LuLi (space group Pm-3m), on the lattice of LuAu | PET-MAD-S 1.6 (machine-learned potential) | GH 27.52 GPa | polycrystalline Young's modulus (Hill) 74.34 GPa | elastic stiffness constant C11 109.2 GPa | elastic stiffness constant C12 69.82 GPa | elastic stiffness constant C44 34.44 GPa | ν (Hill average) 0.351
MoTaW2 (space group P4/mmm), on the lattice of TiTaW2 | PBEsol | D(E) averaged from about 0.2 eV below to about 0.2 eV above EF 0.382 states/eV per atom | Fermi-surface average of vF 7.850 10⁵ m/s
anatase TiO2 (space group I41/amd), -1% biaxial strain in the (001) plane | PET-OMat-S (machine-learned potential) | average κL at room temperature 8.028 W/mK | in-plane (⊥ c) lattice thermal conductivity at room temperature 9.733 W/mK | κL,c(300 K) 4.617 W/mK | isotopically pure lattice thermal conductivity κ_pure at room temperature, averaged over x, y and z 8.047 W/mK; vs experimental value: TiO2 (I41/amd): thermal conductivity = 13.9 W/(m K) (film, 345 nm, in the basal plane, 295 K, beam-offset time-domain thermoreflectance), thermal conductivity = 4.3 W/(m K) (film, 345 nm, along c, 295 K, time-domain thermoreflectance); TiO2 (anatase, I41/amd): thermal conductivity = 5.7 W/(m K) (300 nm polycrystalline sputtered film, through-thickness, electrical conductivity below 3 S/m, pulsed light heating thermoreflectance)
Li3In2 (space group R-3m) | PBE | D(E) averaged from about 0.2 eV below to about 0.2 eV above EF 0.207 states/eV per atom